Calculated properties

formula  space group  system  functional  remark  calculated bandgap energy [eV]  measured
tetragonal ordered Hf0.5Zr0.5SiO4  I-4, #82  -2% axial strain in the [001] direction  HSE06  -  6.2  -
ScHF2  P4/mmm  -  HSEsol  -  4.7  -
BaTeF6  Fdd2  -1% uniaxial strain along [010]  HSE06@PBE  -  7.2  -
monoclinic Hg3S2Se  C2, #5  -  PBE+D3  -  0.9  -
monoclinic ordered Hf0.5Zr0.5O2  P21/m, #11  +1% axial strain in the [100] direction  HSE06@PBE  -  6.3  -
cubic SrSnO3  -  at p = 16 GPa  PBEsol0  -  4.5  SrSnO3 (Pnma): optical gap 3.88 eV (298 K, direct allowed transition, undoped, UV-visible absorption)
rhombohedral InAlO3  R32, #155  uniaxially strained by +2.25% along [1-100], zero transverse strain  PBEsol  -  2.2  -
ZrHfSi2  Pmc21  -  PBE  -  0.0  -
monoclinic GeSi2N4  Cc, #9  -0.8% axial strain in the [100] direction  HSE06@PBE  -  4.7  -
GeBi2Te4  -  two-dimensional crystal, biaxial strain ε_∥ = +3%  HSE06  -  0.3  -
tetragonal YNbO4  P-4m2, #115  -  SCAN  -  2.1  YNbO4 (C2/c): band gap 4.1 eV (powder, absorption edge and luminescence excitation)
ordered Sn0.5Ge0.5O2  -  two-dimensional crystal, uniaxial strain ε_xx = +0.8%, x ∥ shortest lattice vector  HSE06  -  4.6  -
tetragonal ordered In0.2Ga0.8Sb  I-4, #82  -  PBEsol0  -  1.3  -
rhombohedral GeSi5C5Sn  R3, #146  under biaxial strain of +1% in the (0001) plane  HSE06@PBE  -  2.3  -
monoclinic ordered WS1.5Se0.5  P21/m, #11  -  GFN1-xTB (tight binding)  doubtful: it relaxed to a cell whose proportions differ from the given one's by over 8%  1.6  -
orthorhombic Cu3Mn  Pmmm, #47  -  PBE  not the ground state  0.0  -
rhombohedral ordered SnHf0.5Zr0.5O3  R3m, #160  at p = 6 GPa  PBE  -  2.7  -
orthorhombic AuAlHf2O6  Pmm2, #25  at p = 5 GPa  PBEsol  -  0.7  -
monoclinic HfZr2TaSe8  C2/m, #12  +1.2% [001]/[010] shear strain  rev-vdW-DF2  -  0.0  -
rhombohedral BeZn3S3Se  R3m, #160  -  HSE06  -  3.1  -
α-quartz SiO2  P3121, #152  -3% biaxial strain in (0001), no Poisson relaxation  HSE06@PBE  -  7.9  unstrained SiO2 (quartz, P3121): band gap 9.0 eV (approximate)
rhombohedral Mg2CdZn3O6  R3, #146  -1.2% axial strain in the [0001] direction  PBE  -  1.3  -
trigonal Bi6TeSe5  P3m1, #156  under biaxial strain of -1% in the (0001) plane  PBE+D3  -  0.0  -
BiSb3Se6  -  two-dimensional crystal  PBE0@PBE  -  1.7  -
orthorhombic SnSi11  C222, #21  under biaxial strain of -0.75% in the (001) plane  PBEsol  -  0.0  -
CrPSe4  -  two-dimensional crystal, biaxial strain ε_∥ = +3%  PBEsol  -  0.2  -
orthorhombic PdNiGe  Amm2, #38  -  r2SCAN  -  0.0  -
trigonal Ga2NP  P3m1, #156  -  B3LYP  doubtful: the k-mesh, or the interpolation on it, may be too coarse  0.5  -
cubic PbSiO3  Pm-3m, #221  under biaxial strain of -0.8% in the (111) plane  HSE06@PBE  -  2.6  -
tetragonal V2OTeI2  P4mm, #99  at p = 8 GPa  rev-vdW-DF2  -  0.0  -
hexagonal Mg4PBr5  P-62m, #189  using the Mg4PCl5 cell parameters  PBE0@PBE  -  4.3  -
trigonal ordered In0.5Ga0.5S0.5Se0.5  P3m1, #156  under biaxial strain of +1.2% in the (0001) plane  PBE0@PBE  -  1.6  -